BaFN3Th2 (Pnma); r²SCAN+rVV10; theoretical density: 8.77 g/cm3; formation energy with respect to competing phases: 126 meV per atom; cohesive energy (E_coh): 6.47 eV per atom
Cs2MgS3 (P-1); r²SCAN+rVV10; theoretical density: 3.35 g/cm3; formation energy with respect to competing phases: 49 meV per atom; cohesive energy (E_coh): 3.40 eV per atom
CGa2Mo2(0001) surface (P6_3/mmc), slab: large; r2SCAN meta-GGA; adsorption energy of H2O calculated with the r²SCAN functional: -0.71 eV
Cu2ZnGeSe2S2 (Pmn21); r2SCAN meta-GGA; calculated VBM–CBM gap: 0.60 eV [measured: Cu2ZnGeSe2S2 (alloy, I-4): band gap 1.69 eV (film, external quantum efficiency edge)]
ordered In0.5Al0.5F3 (R-3); r2SCAN meta-GGA; ε∞ (r2SCAN): 2.14
Ba2Na2O6 (C2/m); r2SCAN meta-GGA; K0: 66 GPa
Bi6O8Te (R-3); DD-RSH-CAM with spin-orbit coupling; calculated VBM–CBM gap: 2.65 eV
HfMnO8V (P-1); r²SCAN+rVV10; formation enthalpy: -2.27 eV per atom